GGA-PBEsol run on NbW (space group R-3m) finished: atomic volume = 17.0 A^3/atom
SevenNet-l3i5 (machine-learned potential) run on HgZn3S3Te (space group Cm) finished: atomic volume = 24.0 A^3/atom
GFN1-xTB (tight binding) run on silicon carbide (SiC) (space group R-3m) finished: atomic volume = 11.7 A^3/atom [measured: SiC (R3m): volume 10.36 Å³/atom (diffraction)]
SevenNet-l3i5 (machine-learned potential) run on ScInSi2O7 (space group C2) finished: atomic volume = 12.1 A^3/atom
PET-OMat-S (machine-learned potential) run on Pd5CoSi2Ge (space group Amm2), -1% uniaxial strain along [100] finished: atomic volume = 14.2 A^3/atom
PET-OMAD-S (machine-learned potential) run on Au4O3S3 (space group C2) finished: atomic volume = 16.7 A^3/atom
PET-OMat-S (machine-learned potential) run on Zr3S4 (space group Cmmm), -1.5% biaxial strain in the (100) plane finished: atomic volume = 19.3 A^3/atom
GGA-PBE run on beta-tin (space group I41/amd), -2.4% uniaxial strain along [110] finished: atomic volume = 28.1 A^3/atom [measured: unstrained Sn (I41/amd): volume 27.06 Å³/atom (298 K, diffraction)]
rVV10 run on Ga2BiI (space group P3m1) finished: atomic volume = 36.8 A^3/atom
r²SCAN run on Ti3Sb (space group Pm-3n) finished: atomic volume = 17.6 A^3/atom [measured: volume 17.76 Å³/atom (diffraction)]
PET-MAD-S 1.6 (machine-learned potential) run on PbSnSe2 (space group R-3m) finished: atomic volume = 28.6 A^3/atom
r²SCAN run on ordered CdSe0.5S0.5 (space group Pmn21) finished: atomic volume = 27.2 A^3/atom